Computed values

Crystal, Symmetry, Case, measured, Theory, Remark, Result
HfSeH2, "R3m, #160", -, -, DFT (r2SCAN), without LO-TO splitting, highest optical phonon frequency at Γ 1396 1/cm
MgIn2GeO6, "R-3, #148", -, -, SevenNet-l3i5 (machine-learned potential), -, enthalpy of formation -1.77 eV per atom
Hf2NbIrO8, "Cmm2, #35", -, -, hybrid DFT (HSE06), -, theoretical minimum direct band gap 2.151 eV
MgSe2, "C2/m, #12", -, -, hybrid DFT (HSE06), -, cell volume per atom 24.8 A^3/atom
Pt2Si3, P63/mmc, -, -, DFT (r2SCAN), -, mean density of states in a window of roughly ±0.2 eV centred on E_F 0.252 states/eV per atom
YCoH6, "R-3m, #166", -, -, DFT (r2SCAN), -, cell volume per atom 7.3 A^3/atom
Sr2GeSe4, "Ama2, #40", -, volume = 28.70 Å³/atom (diffraction), PET-OMAD-S (machine-learned potential), -, cell volume per atom 28.1 A^3/atom
Cd2Mn2SeTe3, "P3m1, #156", -, -, PBEsol+SOC, not the ground state, net spin moment 1.25 Bohr magnetons per atom
Sr2ScRuO6, "Fm-3m, #225", -, -, DFT (PBEsol), not the ground state, cell volume per atom 12.5 A^3/atom
Li4AuCl3, "Pm-3m, #221", -, -, PET-MAD-S 1.6 (machine-learned potential), -, longitudinal sound velocity v_l (polycrystalline) 3.888 km/s; v_t (polycrystal) 2.251 km/s; Debye temperature derived from elastic moduli 284.9 K
Ca3MgPNI2, "Pm, #6", -, -, PET-MAD-S 1.6+D3(BJ) (machine-learned potential), without LO-TO splitting, highest optical phonon frequency at Γ 444 1/cm
KSnGaF6, P312, -, -, DFT (PBEsol), -, harmonic mean of the directional hole effective masses 1.113 m_0; Hill-averaged shear modulus G_H 8.82 GPa; isotropic Young's modulus in the Voigt–Reuss–Hill (VRH) scheme 25.16 GPa; elastic tensor component C11 81.58 GPa; elastic tensor component C12 75.70 GPa
TaNi6Sn, "P4/mmm, #123", -, -, MACE-MPA-0 (machine-learned potential), -, elastic tensor component C44 109.3 GPa; Poisson's ratio (Voigt–Reuss–Hill average) 0.291; longitudinal sound velocity v_l (polycrystalline) 5.409 km/s; v_t (polycrystal) 2.939 km/s; Debye temperature derived from elastic moduli 419.2 K
InGa3Sb3As, "Pmm2, #25", "+1.5% uniaxial strain along [100], other dimensions held", -, MACE-MPA-0 (machine-learned potential), -, lowest optical-branch frequency at the BZ center (negative for an imaginary mode) 45.41 1/cm
Ag2InAlS2Se2, "C2, #5", -, -, DFT (PBEsol), -, electron band mass 0.11 m_0
InGa4AsN3Sb, "Cm, #8", -, -, DFT (r2SCAN), -, average bond length from As to its 4 closest atoms 2.446 angstrom; average bond length from N to its 4 closest atoms 2.081 angstrom
Y4Si3Ge, "Cm, #8", -, -, revTPSS, doubtful: it includes the strain energy of another functional's geometry, enthalpy of mixing ΔH_mix from the Cmcm end members YSi and YGe 3.756 meV atom⁻¹
ScAgSn, "P63mc, #186", -, -, hybrid DFT (HSE06), -, theoretical band gap 0.00 eV
Be2MgHgSe4, "I-4, #82", -, -, DFT (PBEsol), -, enthalpy of formation -0.73 eV per atom
PbZn3Te2Se2, Cmm2, -, -, PBEsol+D3, -, harmonic mean of the directional hole effective masses 0.608 m_0
V2Mo2SSe7, "P3m1, #156", -, -, r2SCAN+rVV10, -, net spin moment 0.16 Bohr magnetons per atom
Ti3GeO8, "P-4m2, #115", -, -, RS-DDH, -, theoretical band gap 6.87 eV
La3PdAl3Si2, P-62m, -, -, PET-OMat-S (machine-learned potential), -, bulk modulus 74 GPa
SbAsN6, "R3, #146", -, -, BLYP+D3(BJ)+SOC, doubtful, electron band mass 0.61 m_0
CsAuZnTeSe, C2/m, -, -, DFT (PBEsol), -, electron band mass 0.26 m_0
Li2AgAsS4, "I-42m, #121", -, -, DFT (LDA), -, cell volume per atom 19.6 A^3/atom
KNa3H2O2Cl2, "Pm, #6", -, -, DFT (PBEsol), -, v_t (polycrystal) 1.963 km/s; Debye temperature derived from elastic moduli 258.4 K
ScAlSi, "Cmcm, #63", -, -, PET-OMat-S (machine-learned potential), without LO-TO splitting, highest optical phonon frequency at Γ 375 1/cm
V3Al4, "Immm, #71", -, -, DFT (r2SCAN), -, enthalpy of formation -0.16 eV per atom
rock-salt BaO, "Fm-3m, #225", -0.5% biaxial strain in the (001) plane, -, rigid-ion Morse (force field), -, lowest optical-branch frequency at the BZ center (negative for an imaginary mode) 268.5 1/cm
B3N2P, "I-4m2, #119", -, -, DFT (LDA), doubtful: it includes the strain energy of another functional's geometry, enthalpy of formation -0.73 eV per atom
BaCuAlSi2, "I-4m2, #119", -0.8% uniaxial strain along [001], -, hybrid DFT (HSE06), -, cell volume per atom 19.8 A^3/atom